[DFT (PBEsol)] MoTa₃ (No. 71), at 8 gigapascals (remark: without LO-TO splitting): ω_max(Γ) = 227 cm-1
[r2SCAN meta-GGA] Ga₃Pd₂ (No. 164): D_calc = 8.650 g/cm3, average distance from each atom to its closest neighbor = 2.536 Å, lattice constant a = 4.244 Å, c = 5.194 Å, mean first-shell distance at the Ga site = 2.767 Å
[r2SCAN meta-GGA] ordered Sc₁.₅Ga₀.₅YN₃ (No. 187): D_calc = 4.477 g/cm3, average distance from each atom to its closest neighbor = 2.137 Å, lattice constant a = 3.825 Å, c = 13.65 Å, mean bond length between the Y site and its 4 nearest neighbours = 2.249 Å
[SCAN+rVV10] Rh₃Sc₂Ti (No. 123): near-Fermi-level density of states (DOS, window half-width ≈ 0.2 eV) = 0.639 states/eV per atom
[r2SCAN meta-GGA] AgCuGeHgS₄ (No. 82): lattice constant a = 5.632 Å, c = 10.80 Å, D_calc = 5.551 g/cm3, average distance from each atom to its closest neighbor = 2.332 Å
[mTASK] indium(II) sulfide (No. 166): calculated band gap = 2.30 eV; vs expt.: InS (Pnnm): band gap 1.9 eV (single crystal, 300 K, optical measurements)
[DFT-LDA] BiFTe (No. 156): calculated band gap = 0.98 eV
[DFT (PBEsol)] Ge₂InO₇Y (No. 5) (remark: doubtful: the cell and its end members may not have kept one structure): mixing energy relative to In₂Ge₂O₇ and Y₂Ge₂O₇ in the C2/m structure = -2.278 meV per atom
[r2SCAN meta-GGA] ordered In₀.₅Ga₀.₅N (No. 166): atomic volume = 11.0 Å3/atom
[vdW-DF-cx] ordered Mg₀.₆Zn₀.₄Se (No. 119): enthalpy of formation = -1.00 eV per atom
[DFT (PBEsol)] ordered Cs₀.₅Na₀.₅HI₂ (No. 97): calculated band gap = 3.00 eV
[DFT (PBEsol)] Na₃P₂SbSr₃ (No. 189): me* = 0.19 m_0
[DFT (PBEsol)] KNaTe₂Zn (No. 119): atomic volume = 30.4 Å3/atom
[HISS] AgAlAsAuS₄ (No. 1) (remark: doubtful: it relaxed to a cell whose proportions differ from the given one's by over 8%): calculated band gap = 3.13 eV
[HSE06 hybrid DFT] ordered Mg₂.₅Cd₀.₅Pt₂Au (No. 139) (remark: without LO-TO splitting): ω_max(Γ) = 312 cm-1
[WC] Cs2PtF4Cl2 (I4/mmm), -1% uniaxial strain along [001]: strain energy per atom = 0.152 meV per atom, longitudinal stress in uniaxial tension (+) or compression (−) = -0.266 GPa
[DFT (PBEsol)] Au₂LaZn₂ (No. 139), +1.5% strain along the [001] axis, no transverse cell relaxation: minimum optical phonon frequency ω_min at the Γ point (imaginary modes negative) = 56.96 cm-1
[HSE06 hybrid DFT] HfO₃Zn (No. 161), keeping the ZnTiO₃ lattice: calculated Eg^dir = 6.100 eV
[DFT (PBEsol)] Sr2PtPd3 (R-3m), -0.8% biaxial strain in the (10-10) plane: minimum optical phonon frequency ω_min at the Γ point (imaginary modes negative) = 81.72 cm-1
[DFT (PBEsol)] MnNi₂Pt (No. 123): atomic volume = 12.1 Å3/atom
[r2SCAN meta-GGA] Cs3Na3P2 (R-3m): D_calc = 2.840 g/cm3, average distance from each atom to its closest neighbor = 3.118 Å, lattice constant a = 6.639 Å, c = 24.34 Å, mean bond length between the Na site and its 2 nearest neighbours = 2.769 Å
[DFT (PBEsol)] B20 manganese monogermanide, at 10 gigapascals (remark: without LO-TO splitting): ω_max(Γ) = 357 cm-1
[TPSSh] Ca3N2 (P-3m1), +1.2% biaxial strain in the (10-10) plane: calculated Eg^dir = 2.455 eV, strain energy per atom = 0.563 meV per atom, ⟨σ∥⟩ (tension positive) = 0.567 GPa; vs expt.: unstrained Ca3N2 (α, anti-bixbyite, Ia-3): band gap 1.55 eV
[HSE06 hybrid DFT] dicalcium germanide (No. 225), (001) in-plane biaxial strain of +0.75%: calculated band gap = 1.02 eV